InSbPAs (Pmm2, No. 25)
functional: PET-MAD-S 1.6 (machine-learned potential)
G_VRH: 21.60 GPa
E_VRH: 53.67 GPa
VRH Poisson's ratio: 0.242
longitudinal sound velocity v_l (polycrystalline): 3.283 km/s
transverse acoustic velocity v_T in polycrystalline form: 1.915 km/s
Debye temperature from elastic constants: 218.8 K

zircon (ZrSiO₄), -3% [110] uniaxial strain
functional: r2SCAN
static relative permittivity: 12.3
lab value: unstrained ZrSiO4 (zircon, I41/amd): static permittivity = 12 (293 K)

CdHgPCl (Pmm2, No. 25), (010) biaxial strain, ε = -2.4%
functional: PBE+D3(BJ)
cell volume per atom: 27.1 Å³/atom

cobalt monoselenide (P6₃/mmc, No. 194)
functional: PET-OMat-S (machine-learned potential)
remark: without LO-TO splitting
ω_max(Γ): 224 cm-1

wurtzite indium monophosphide (P6₃mc, No. 186)
functional: r2SCAN
cell volume per atom: 25.7 Å³/atom
lab value: InP (F-43m): volume = 25.03 Å³/atom (diffraction)

tungsten molybdenum sulfide WMo₃S₈ (Imm2, No. 44)
functional: GFN1-xTB (tight binding)
remark: doubtful: it relaxed to a cell whose proportions differ from the given one's by over 8%
effective mass of electrons: 0.83 m₀

SmZnSi (P4/nmm)
functional: PBE
magnetic moment per atom: 2.00 μB per atom

FeLa2BiO6 (R-3), +1.6% uniaxial strain along [1-100]
functional: r2SCAN
highest spin magnetic moment among all atomic sites: 4.089 Bohr magnetons
energy difference ΔE with respect to the unstrained lattice: 1.579 meV/atom
uniaxial normal stress (compression negative): 2.180 GPa

TiSi3O8 (P3)
functional: PBE
formation energy from the elements: -2.84 eV per atom

cubic perovskite AlBiO₃ (Pm-3m, No. 221), at 10 GPa
functional: PBEsol+D3
remark: doubtful
directionally averaged hole effective mass (harmonic mean): 1.224 m₀

Fe2PCl (P4mm), +1% uniaxial strain along [110]
functional: r2SCAN+rVV10
DOS near E_F (about ±0.2 eV): 0.541 states/eV per atom
average Fermi velocity: 3.147 10⁵ m/s
spin polarization near E_F: 2.65 %
highest spin magnetic moment among all atomic sites: 2.608 Bohr magnetons

vacancy-ordered double perovskite cesium hexachlorotellurate(IV) (Fm-3m, No. 225), -0.5% [110] uniaxial strain
functional: PBEsol
wavenumber of the lowest-lying optical phonon at the Brillouin zone centre (negative if imaginary): 43.07 cm-1
one-third of the trace of the high-frequency dielectric tensor: 3.396
mean long-wavelength refractive index: 1.843